Calculated properties

| formula | symmetry | case | method | remark | calculated band gap E_g [eV] | measured |
|---|---|---|---|---|---|---|
| strontium tin oxide (SrSnO3) | Cmcm | [100] axis strained uniaxially by +0.8% | HISS | - | 5.02 | unstrained SrSnO3 (Pnma): band gap 3.88 eV (powder, optical absorption edge) |
| Ba2SrO3 | P-3m1 | - | GW (G₀W₀@PBE) | - | 3.73 | - |
| α-Sn | Fd-3m | +1.6% uniaxial strain along [001] | HSE06 | - | 0.00 | unstrained Sn (Fd-3m): band gap 0 eV (at an unstated temperature) |
| YIn2AlN4 | Pmm2 | - | HISS | - | 2.63 | - |
| ordered Hf0.5Zr1.5P | I4mm | constrained to the HfTi3P2 lattice | WC | - | 0.00 | - |
| CuAgGa2Br8 | C2 | under 1.5 GPa | HSE06 | - | 3.46 | - |
| HfV4W | F-43m | constrained to the TiV4W lattice | HSE06 | - | 0.00 | - |
| Cu2TeS | Cmc21 | on the lattice of Ag2TeS | PBEsol | - | 0.00 | - |
| Hf2PdAg | P4/mmm | - | r²SCAN | - | 0.00 | - |
| TiSiO4 | Cmmm | - | TASK | - | 1.94 | - |
| In2GaAs3 | P3m1 | constrained to the In2GaP3 lattice | PBEsol | doubtful: the gap is so narrow that the bands may be crossed or inverted | 0.10 | - |
| BaSrCa2O2Te2 | P3m1 | (0001)-plane biaxial strain: +2.4% | HSE06 | - | 3.04 | - |
| HfO2 | P42/nmc | +4.5% uniaxial strain along [001] | HLE17 | - | 5.01 | unstrained HfO2 (phase not stated): band gap 5.68 eV |
| HfAgGe | P-6m2 | - | HSE06 | - | 0.00 | - |
| Ge2TeS2 | Cc | - | HSE06 | - | 2.20 | - |
| In2YSi2 | I4/mmm | - | PBEsol | - | 0.00 | - |